{"compound": "In2GaAlSb4", "space_group": "Cm", "method": "revPBE", "remark": "doubtful: it includes the strain energy of another functional's geometry", "formation energy [eV per atom]": -0.16}
{"compound": "CdZnO2", "space_group": "P4mm", "system": "on the lattice of CdSnO2", "method": "r²SCAN+rVV10", "average nearest-neighbour interatomic distance [angstrom]": 2.027, "mean distance between the zinc site and the 4 closest atoms [angstrom]": 1.966}
{"compound": "Dy3Ni7Ge4", "space_group": "Pnnm, no. 58", "method": "GGA-PBE", "formation energy [eV per atom]": -0.58}
{"compound": "CoPdCu", "space_group": "P-3m1", "method": "WC", "average DOS within approximately ±0.2 eV of the Fermi level [states/eV per atom]": 0.926, "electron spin polarization in an energy window around E_F [%]": -62.85, "maximum atom-resolved spin moment [Bohr magnetons]": 1.738}
{"compound": "SrPb", "space_group": "Cmcm, no. 63", "system": "-1% axial strain in the [100] direction", "method": "GGA-PBEsol", "cell volume per atom [Å3/atom]": 35.2, "experiment": "unstrained SrPb (Cmcm): volume = 35.66 Å³/atom (diffraction)"}
{"compound": "Li18Pb5Si3", "space_group": "P3m1", "method": "PET-OMat-S (machine-learned potential)", "formation energy [eV per atom]": -0.25}
{"compound": "ideal β-cristobalite silica", "system": "-0.5% (111) biaxial strain", "method": "PET-OMAD-S+D3(BJ) (machine-learned potential)", "lowest zone-centre optic mode frequency (negative when imaginary) [cm⁻¹]": -112.4}
{"compound": "MnFePtNi", "space_group": "P4mm, no. 99", "system": "-1.5% (100) biaxial strain", "method": "DFT-LDA", "lattice parameter c [angstrom]": 6.869, "density [g/cm^3]": 13.02, "average nearest-neighbour interatomic distance [angstrom]": 2.458, "smallest first-neighbour distance of iron [angstrom]": 2.403, "longest Fe bond length in the first coordination shell [angstrom]": 2.636, "out-of-plane strain normal to (100) [%]": 1.083}
{"compound": "CoNiCu2", "space_group": "Pmm2, no. 25", "method": "GGA-PBE", "longest Cu bond length in the first coordination shell [angstrom]": 2.640}
{"compound": "ruthenium monosilicide", "space_group": "P213, no. 198", "system": "at the lattice parameters of NiSi", "method": "r2SCAN meta-GGA", "average nearest-neighbour interatomic distance [angstrom]": 2.304, "mean distance between the ruthenium site and the 7 closest atoms [angstrom]": 2.394}
{"compound": "BiSbSe3", "system": "two-dimensional crystal", "method": "PBE+D3(BJ)", "valence band maximum below the vacuum level [eV]": 5.57}
{"compound": "CdZn2S3", "space_group": "P3m1, no. 156", "method": "HSE06@PBE", "calculated minimum direct energy gap [eV]": 2.374}